When Zn₅Cu₄ in I4/mmm, No. 139 (under 16 GPa pressure) is calculated with LDA, the calculated electronic band gap is 0.00 eV. We ran LC-ωPBE on Ga₂AlN₃ in I4̄m2, No. 119 (+1.6% [110] uniaxial strain, lateral dimensions fixed) and found that its calculated electronic band gap is 9.11 eV. In the lab, Ga2AlN3 (alloy, P63mc) shows a band gap of 4.09 eV (film, photoluminescence peak). When HgBeZn₂S₂Se₂ in P2, No. 3 is calculated with GW (G₀W₀@PBEsol), the calculated electronic band gap is 1.98 eV. We ran r2SCAN+D3(BJ)-ATM on CsYS₂O₈ in P3̄m1, No. 164 and found that its calculated electronic band gap is 5.94 eV. We ran HSE06 on InN in F-43m (+2% uniaxial strain along [110]) and found that its calculated electronic band gap is 0.39 eV. Experimentally, unstrained InN (zincblende, F-43m) has a band gap of 0.61 eV (direct). We ran LDA on BaCuAl₃ in I4mm, No. 107 and found that its calculated electronic band gap is 0.00 eV. We ran PBEsol on Rb₂CaMgSb₂ in P4̄m2, No. 115 and found that its calculated electronic band gap is 1.21 eV. We ran BEEF-vdW on Ta₂WB₂ in P4/mbm, No. 127 and found that its calculated electronic band gap is 0.00 eV. When wurtzite InAs in P63mc (+2% uniaxial strain along [11-20], other dimensions held) is calculated with HSE06, the calculated electronic band gap is 0.30 eV. In the lab, InAs (wurtzite, P63mc) shows a band gap of 0.44 eV (nanostructure, 300 K, polarized photocurrent spectroscopy). When monoclinic Cu2GeS3 in Cc (+0.75% biaxial strain in the (001) plane) is calculated with HSE06, the calculated electronic band gap is 1.33 eV. In the lab, unstrained Cu2GeS3 (Cc) shows a band gap of 1.65 eV (powder, 295 K, quantum-efficiency edge). We ran HSE06 on CaPtSi2 in P63/mmc and found that its calculated electronic band gap is 0.00 eV. We ran revPBE0 on Ba₃Au₂Zn₂As₄ in P3̄m1, No. 164 and found that its calculated electronic band gap is 0.54 eV. We ran N12 on RbZnAs in P4/nmm, No. 129 (remark: doubtful: the gap is so narrow that the bands may be crossed or inverted) and found that its calculated electronic band gap is 0.07 eV. We ran TASK on FrNaTe in P4/nmm and found that its calculated electronic band gap is 4.07 eV. We ran revTPSS on TiMoRu3Ir3 in P4mm (on the lattice of TiMoRu3Ni3) and found that its calculated electronic band gap is 0.00 eV. When ZnAlPTe in R3m, No. 160 is calculated with PBEsol, the calculated electronic band gap is 1.15 eV. We ran HSE03 on Ni8Sn in I4/mmm (remark: doubtful: it relaxed to a cell whose proportions differ from the given one's by over 8%) and found that its calculated electronic band gap is 0.00 eV. We ran r2SCAN on molybdenum diarsenide in C2/m, No. 12 (C2/m before relaxation) and found that its calculated electronic band gap is 0.00 eV. When it is measured, the band gap is 0 eV (a metal, no gap). When VTa₃ in P4/mmm, No. 123 (in the unit cell of VW₃) is calculated with vdW-DF3-opt2, the calculated electronic band gap is 0.00 eV. We ran SG4 on In₄PAsSb₂ in P4̄2m, No. 111 and found that its calculated electronic band gap is 0.00 eV. We ran HSE06 on Cs₂SnHgCl₆ in R3̄, No. 148 (in the unit cell of Cs₂SnHgBr₆) and found that its calculated electronic band gap is 1.30 eV. We ran DD-RSH-CAM on tetrachlorosilane in I4̄2m, No. 121 and found that its calculated electronic band gap is 9.95 eV. When Ce₂N₂Se in P3̄m1, No. 164 is calculated with DD-r2SCANH, the calculated electronic band gap is 1.74 eV. We ran GW (G₀W₀@HSE06) on LaBiAl₂O₆ in I4mm, No. 107 and found that its calculated electronic band gap is 4.62 eV. We ran evGW0@r2SCAN on Sn3SeS5 in P3m1 (+1.5% biaxial strain in the (0001) plane, other dimensions held) and found that its calculated electronic band gap is 1.99 eV. When chalcopyrite magnesium germanium diphosphide (uniaxially strained by +2.4% along [001]) is calculated with r2SCAN, the calculated electronic band gap is 1.82 eV. As measured, unstrained MgGeP2 (sphalerite, F-43m) has a band gap of 2.0 eV. We ran HSE06 on Ag₃AuO₂ in R3̄m, No. 166 and found that its calculated electronic band gap is 1.59 eV. When Cs₂CaCl₂I₂ in I4/mmm, No. 139 is calculated with PBEsol, the calculated electronic band gap is 4.36 eV. We ran HSE06 on Nb₂Co in I4/mcm, No. 140 and found that its calculated electronic band gap is 0.00 eV. We ran HSE06 on SrCdCu4O6 in Pmm2 (+2.4% biaxial strain in the (001) plane) and found that its calculated electronic band gap is 0.00 eV. When cassiterite (stannic oxide) (-2.4% (100) biaxial strain) is calculated with r2SCAN-L, the calculated electronic band gap is 1.55 eV. In experiments on SnO2 (P42/mnm), the band gap is 3.7 eV (n-type). We ran DD-RSH-CAM on AgAuGa₂Se₄ in P2/m, No. 10 and found that its calculated electronic band gap is 3.91 eV.